## rock-salt scandium nitride in Fm-3m, cubic
DFT-PBEsol results
remark: without LO-TO splitting
highest-frequency Γ mode without LO–TO splitting: 304 cm^-1
experiment: ScN (Fm-3m): highest zone-centre phonon = 340.7 cm⁻¹ (film, spectroscopic ellipsometry)

## A15 V3As in Pm-3n, cubic, (110) biaxial strain, ε = +1.5%
DFT-PBEsol results
remark: without LO-TO splitting
highest-frequency Γ mode without LO–TO splitting: 298 cm^-1

## NiAs-type aluminum arsenide
GFN1-xTB (tight binding) results
remark: doubtful: it relaxed to a cell whose proportions differ from the given one's by over 8%; without LO-TO splitting
highest-frequency Γ mode without LO–TO splitting: 282 cm^-1
experiment: AlAs (zinc blende, F-43m): highest zone-centre phonon = 363 cm⁻¹ (Raman)

## Cu2O in Pn-3m, +3% uniaxial strain along [111]
DFT-PBE results
remark: without LO-TO splitting
highest-frequency Γ mode without LO–TO splitting: 624 cm^-1
experiment: unstrained Cu2O (cuprite, Pn-3m): highest zone-centre phonon = 605 cm⁻¹ (single crystal, infrared reflectance with Kramers-Kronig transformation)

## Sb1 Se5 Ta1 in Cmcm, orthorhombic
SevenNet-l3i5 (machine-learned potential) results
remark: without LO-TO splitting
highest-frequency Γ mode without LO–TO splitting: 273 cm^-1

## Hf1 N8 Si5 in Pm, monoclinic
GFN1-xTB (tight binding) results
remark: without LO-TO splitting
highest-frequency Γ mode without LO–TO splitting: 964 cm^-1

## Cu1 H2 K1 O2 in C2, monoclinic
DFT (LDA) results
remark: without LO-TO splitting
highest-frequency Γ mode without LO–TO splitting: 3400 cm^-1

## Al2 Mn3 Ta3 in R3m, rhombohedral
PET-OMat-S (machine-learned potential) results
remark: without LO-TO splitting
highest-frequency Γ mode without LO–TO splitting: 337 cm^-1

## Al2 In1 Sb3 in P3m1, trigonal, P = 3 GPa
DFT-PBEsol results
remark: without LO-TO splitting
highest-frequency Γ mode without LO–TO splitting: 336 cm^-1

## Cs1 In1 O2 in P63/mmc, hexagonal, P = 16 GPa
DFT-PBEsol results
remark: without LO-TO splitting
highest-frequency Γ mode without LO–TO splitting: 533 cm^-1

## Cu1 Sc1 Se4 Zn2 in I-42m, tetragonal
PET-OMat-S (machine-learned potential) results
remark: without LO-TO splitting
highest-frequency Γ mode without LO–TO splitting: 272 cm^-1

## L10 FePd in P4/mmm
MACE-MPA-0 (machine-learned potential) results
remark: without LO-TO splitting
highest-frequency Γ mode without LO–TO splitting: 208 cm^-1

## Al4 As1 P2 Sb1 in Pmm2, orthorhombic, P = 4 GPa
DFT-PBEsol results
remark: without LO-TO splitting
highest-frequency Γ mode without LO–TO splitting: 431 cm^-1

## LiBiCl6 in R-3, +2% uniaxial strain along [0001], other dimensions held
PET-OMat-S (machine-learned potential) results
remark: without LO-TO splitting
highest-frequency Γ mode without LO–TO splitting: 257 cm^-1

## half-Heusler MnPtSb
DFT-r2SCAN results
remark: without LO-TO splitting
highest-frequency Γ mode without LO–TO splitting: 177 cm^-1

## tin diselenide (SnSe2), freestanding sheet
PET-OMAD-S (machine-learned potential) results
remark: without LO-TO splitting
highest-frequency Γ mode without LO–TO splitting: 256 cm^-1